Simulation summary

| crystal | symmetry | lab value | theory | average volume per atom [Å³/atom] |
|---|---|---|---|---|
| K2Ce(PO4)2 | I41/amd | volume 15.86 Å³/atom (diffraction) | LDA | 15 |